Computed values

Sc2GeTe in P6_3/mmc, no. 194 | DFT (r2SCAN) | volume: 23 Å³/atom
InGa5AsP5 in P3m1 | DFT (r2SCAN) | volume: 21 Å³/atom
Cs2TeAt6 in I4/mmm | hybrid DFT (HSE06) | volume: 50 Å³/atom
Sn2CdO2I2 in C2/m, no. 12 | rVV10 | volume: 26 Å³/atom
FeNiSn in F-43m, no. 216 | PET-OMat-S (machine-learned potential) | volume: 17 Å³/atom
MoTlOCl4 in C2, no. 5, uniaxially strained by +1% along [001] | r2SCAN+rVV10 | volume: 24 Å³/atom
dicobalt boride in I4/mcm, no. 140, external pressure of 5 GPa | MACE-MPA-0 (machine-learned potential) | volume: 8 Å³/atom; vs measured: Co2B (I4/mcm) at ambient pressure: volume = 8.85 Å³/atom (diffraction)
Y2S3 in Fddd | DFT (r2SCAN) | volume: 26 Å³/atom; vs measured: Y2S3 (P21/m): volume = 23.57 Å³/atom (293 K, diffraction)
InGaWO6 in P-31c, no. 163, uniaxially strained by -1.5% along [0001] | DFT (PBEsol) | volume: 11 Å³/atom
AlAsSiS in P3m1 | PBEsol+D3(BJ) | volume: 21 Å³/atom
LiH3NI in P2_1, no. 4 | MACE-MPA-0+D3(BJ) (machine-learned potential) | volume: 16 Å³/atom
PdIn2 in I4/mcm, no. 140 | MACE-MPA-0 (machine-learned potential) | volume: 21 Å³/atom
Ca3Al3Ge2NbO14 in P321, no. 150 | DFT (PBEsol) | volume: 12 Å³/atom
Ag3PSe4 in Pmn2_1, no. 31, -1.5% equibiaxial strain in (001) | DFT (PBEsol) | volume: 23 Å³/atom
europium hexaboride in Pm-3m, no. 221 | PET-OMat-S (machine-learned potential) | volume: 10 Å³/atom; vs measured: volume = 10.51 Å³/atom (diffraction)
MnFeCo20Cu2 in Amm2, no. 38 | SevenNet-0 (machine-learned potential) | volume: 11 Å³/atom
CdHg3Zn3Te7 in R3m, no. 160, +2.4% equibiaxial strain in (0001) | DFT (r2SCAN) | volume: 33 Å³/atom
LaPdSn2 in Cmcm, no. 63 | PET-OMAD-S (machine-learned potential) | volume: 25 Å³/atom
SrSi4O9 in C2, no. 5 | SCAN+rVV10 | volume: 11 Å³/atom
Pt3Pd2In in Fddd, no. 70 | DFT (r2SCAN) | volume: 16 Å³/atom
Cs2NaAgF6 in Fm-3m | SevenNet-0 (machine-learned potential) | volume: 19 Å³/atom
Au3PO4 in P-43m, no. 215 | DFT (PBEsol) | volume: 14 Å³/atom
MgCdSSe in R3m, +1.5% uniaxial strain along [0001] | DFT (r2SCAN) | volume: 26 Å³/atom
Cs2Pb2STe2 in C2/m, no. 12 | DFT (PBEsol) | volume: 43 Å³/atom